First-principles data

Calculations on cadmium sulfide (CdS) in F-43m (cell parameters taken from CdSe) with DFT (LDA) yield a bulk modulus of 36 GPa. Experiment gives unstrained CdS (P63mc) a bulk modulus of 59 GPa. With SevenNet-0+D3(BJ) (machine-learned potential), we obtain for the strontium scandium tantalum oxide Sr2ScTaO6 in C2/m a bulk modulus of 152 GPa. With MACE-MPA-0 (machine-learned potential), we obtain for vacancy-ordered double perovskite Rb2TeBr6 in Fm-3m a bulk modulus of 9 GPa. Measurements on it find a bulk modulus of 15.25 GPa (powder, synchrotron X-ray diffraction to 6.8 GPa). Calculations on tungsten trioxide (WO3) in Pm-3m (cell parameters taken from ReO3) with PET-MAD-S 1.6 (machine-learned potential) yield a bulk modulus of 273 GPa. When unstrained WO3 (P21/c) is measured, the bulk modulus is 27 GPa. Calculations on the magnesium mercury zinc oxide MgHgZn2O4 in Ima2 with MACE-MPA-0 (machine-learned potential) yield a bulk modulus of 96 GPa. With MACE-MPA-0 (machine-learned potential), we obtain for anti-K2NiF4-type OSb2Sr4 a bulk modulus of 41 GPa. Calculations on Co2FeCd in Fm-3m with DFT-PBE yield a bulk modulus of 148 GPa. With MACE-MPA-0 (machine-learned potential), we obtain for cubic lead titanate in Pm-3m (initialized in Pm-3m symmetry) a bulk modulus of 176 GPa. When PbTiO3 (tetragonal perovskite, P4mm) is measured, the bulk modulus is 88 GPa (single crystal, Brillouin light scattering).